Computed values

GaBr₂I (space group No. 194); HSE06 (remark: doubtful: it includes the strain energy of another functional's geometry); formation energy -0.37 eV/atom
CsCrS₂O₈ (space group No. 147); PBEsol+DMFT; largest lasting moment of a d shell in the paramagnet 2.942 μB; largest instantaneous moment of a d shell 3.075 μB
CeCdPO (space group R-3m), on the lattice of CeZnPO; PBEsol; magnetic moment 0.20 μB/atom
Zr6In2N (space group P4/mmm), -1% uniaxial strain along [110]; r2SCAN; calculated band gap 0.00 eV
BaScAgSe₃ (space group No. 11), (001) in-plane biaxial strain of +1.6%, no out-of-plane cell relaxation; HSE06; calculated band gap 1.57 eV
HfNb₂Mo (space group No. 71); r2SCAN; density 10.51 g/cm³; mean distance to the nearest neighbour 2.767 Å; lattice constant a 3.287 Å; lattice constant b 4.713 Å; lattice constant c 9.385 Å; mean distance from the Hf site to its 14 nearest neighbours 3.066 Å
TaNbO₅ (space group No. 6); r2SCAN; shortest distance from Ta to its first shell of neighbours 1.929 Å; longest distance from Ta to its first shell of neighbours 2.175 Å
LaYSbBi (space group R3m); PET-OMAD-S (machine-learned potential); volume 32.2 Å³/atom
Hf₃Ga₃Al₂ (space group No. 47); HSEsol; lowest optical phonon at the zone centre (negative if imaginary) 94.38 cm⁻¹
Zn₄InAlO₇ (space group No. 194); MACE-MPA-0 (machine-learned potential); formation energy -1.90 eV/atom
Sn₄Si₃ (space group No. 160), +2% isotropic strain within the (0001) plane; r2SCAN; volume 29.2 Å³/atom
GdI₃O₉ (space group No. 14); r2SCAN; volume 15.3 Å³/atom [measured: volume 15.49 Å³/atom (diffraction)]
RuAgP (space group No. 216); LDA; calculated band gap 0.00 eV
NaBe₂Zn₂P₃ (space group No. 160), ordered, space group R3m, 67% unlike pairs; HLE16; electron effective mass 0.45 m_e
ordered VSe₁.₅Te₀.₅ (space group No. 160), lattice parameters set to Mo₂Se₃Te values; LDA; calculated band gap 0.00 eV
GaAsO₃ (space group No. 160); PBEsol0+SOC; calculated smallest direct gap 6.385 eV
N (space group Immm), at 6 GPa; PET-OMAD-S+D3(BJ) (machine-learned potential); volume 13.3 Å³/atom
CTe₂ (carbon ditelluride) (space group No. 60); MGGAC; calculated smallest direct gap 1.362 eV
Ti5Ga (space group Cmmm); r²SCAN+SOC; formation energy -0.21 eV/atom
CuMg3O4 (space group R-3m); r2SCAN; volume 9.3 Å³/atom
LaScO₂Se (space group No. 63), +3.6% uniaxial strain parallel to [100]; HSEsol; calculated band gap 2.90 eV
O (oxygen) (space group No. 139), at 4 GPa; vdW-DF2; volume 10.4 Å³/atom
Zr₂Si (dizirconium silicide) (space group No. 140); PBEsol; volume 18.8 Å³/atom [measured: volume 19.39 Å³/atom (diffraction)]
CsRb₂MnO₄ (space group No. 121); LDA (remark: doubtful: it includes the strain energy of another functional's geometry); formation energy -1.88 eV/atom
Mg₂TaPt₄Si₃ (space group No. 115); r2SCAN; shear modulus (Hill average) 35.21 GPa; Young's modulus (Hill average) 98.61 GPa; elastic constant C11 196.3 GPa; elastic constant C12 137.7 GPa; elastic constant C13 136.8 GPa; elastic constant C33 289.8 GPa
ordered C₃Ge₁.₅Si₂.₅ (space group No. 160); PET-OMAD-S (machine-learned potential); formation energy 0.39 eV/atom
Zn₃PbHg₂S₆ (space group No. 1); HSE06; calculated band gap 1.68 eV
AuPbSeF (space group No. 129); vdW-DF3-opt1; electron effective mass 0.32 m_e
Zn₃STe₂ (space group No. 44); r2SCAN; electron effective mass 0.14 m_e
C₂₂H₁₄N₂ (space group No. 14), at 2 GPa; HSE06+D3; calculated band gap 2.77 eV
SnMoSe3Te (space group Pm); PBEsol+DMFT; largest lasting moment of a d shell in the paramagnet 0.201 μB; largest instantaneous moment of a d shell 1.827 μB; mass enhancement of the quasiparticles 1.104
ordered Mg₀.₅Zn₀.₅O (space group No. 166); PBEsol (remark: without LO-TO splitting); highest zone-center phonon 535 cm-1